Calculated properties

formula, space group, case, functional, remark, result, expt.
orthorhombic MgSiN2, -, "+2.4% uniaxial deformation along [010], cell otherwise fixed", GGA-PBEsol, without LO-TO splitting, maximum zone-center phonon frequency (no LO-TO splitting) 928 cm⁻¹, "unstrained MgSiN2 (wurtzite-derived orthorhombic, Pna21): highest zone-centre phonon = 1026 cm⁻¹ (powder, Raman)"
CdZn2HgSe2Te2, Cmm2, -, Stillinger-Weber (force field), -, cell volume per atom 28 Å3/atom, -
GeSi7, Amm2, at 3 GPa, GGA-PBEsol, -, lattice parameter along the a axis 3.824 Å; b lattice parameter 7.645 Å; lattice constant c 10.80 Å; density 2.832 g/cm^3; ⟨dNN⟩ 2.333 Å; distance from silicon to the closest atom in its first coordination shell 2.324 Å, -
HfZrS4 (hafnium zirconium sulfide), P2/m, -, PBE+D3(BJ), -, lowest zone-centre optic mode frequency (negative when imaginary) 64.20 cm⁻¹, -
Y2Sc2InN5 (yttrium scandium indium nitride), I4/mmm, -, PET-OMAD-S (machine-learned potential), -, bulk modulus B 175 GPa, -
In3Ga2Sb3As2, Imm2, -, PET-OMat-S (machine-learned potential), without LO-TO splitting, maximum zone-center phonon frequency (no LO-TO splitting) 212 cm⁻¹, -
cubic PbHfO3, Pm-3m, -, HSE, -, theoretical lowest direct band-gap energy E_dir 3.532 eV, "PbHfO3 (perovskite, Pbam): band gap = 3.4 eV (optical measurement)"
Ti3VSi8 (titanium vanadium silicide), C222, "+2% biaxial strain in (001), no Poisson relaxation", GGA-PBEsol, -, D(E) averaged from about 0.4 eV below to about 0.4 eV above EF 0.358 states/eV per atom; energy relative to the unstrained structure 13.73 meV atom⁻¹; average of the two in-plane principal stresses (tension taken as positive) 7.779 GPa, -